formula & space group & functional & calculated band-gap energy [eV] & lab value \\
\hline
LiHg$_{3}$ & P6$_{3}$/mmc & DFT-r2SCAN & 0.00 & band gap = 0 eV (DO_19, a metal, no gap) \\
Li$_{2}$BaGe & Pmmn & DFT-r2SCAN & 0.00 & - \\
Ba$_{3}$BeZr$_{6}$Cl$_{18}$ & R-3c & DFT-HSE06 & 1.69 & - \\
Na$_{3}$As & P6$_{3}$/mmc & DFT-HSE06 & 0.78 & - \\
BS & P-3m1 & DFT-HSE06 & 3.68 & BS (rhombohedral layered r-BS, R-3m): band gap = 3.1 eV (powder, 300 K, UV-visible absorption spectroscopy) \\
In$_{3}$GaBr$_{4}$ & Pm & DFT-HSE06 & 1.09 & - \\
Hg$_{3}$Te$_{2}$Cl$_{2}$ & I2$_{1}$3 & DFT-PBE & 1.94 & band gap = 2.6 eV \\
Zn$_{2}$BeO$_{3}$ & Cc & DFT-PBE & 1.98 & - \\